DFT results

| Compound | Space group | System | Method | Result | expt. |
|---|---|---|---|---|---|
| Ru₂Pt₇ | #162 | - | LDA (VWN) | theoretical band gap 0.00 eV | - |
| Ba₂GeSe₄ | #11 | - | PET-OMAD-S (machine-learned potential) | volume 30.1 Å³ per atom | volume = 30.72 Å³/atom (diffraction) |
| CoPtNi4 | Pm | - | DFT (r2SCAN) | formation energy -0.03 eV per atom | - |
| ordered Zn₀.₅Hg₀.₅S₀.₂₅Se₀.₇₅ | #156 | +2.4% biaxial strain in the (0001) plane, other dimensions held | B3PW91 | theoretical band gap 1.02 eV | - |
| V₂Ga₃ | #2 | - | DFT (r2SCAN) | volume 14.3 Å³ per atom | - |
| NaNCO | Pm | - | rev-vdW-DF2 | volume 14.5 Å³ per atom | - |
| K₅HBr₄ | #166 | - | DFT (r2SCAN) | volume 33.6 Å³ per atom | - |
| AgH₂OCl | #51 | +2% biaxial strain in the (001) plane | r²SCAN+D4 | median energy of the optical transitions 9.262 eV; energy relative to the unstrained cell 0.802 meV/atom; mean in-plane stress, positive in tension 0.571 GPa | - |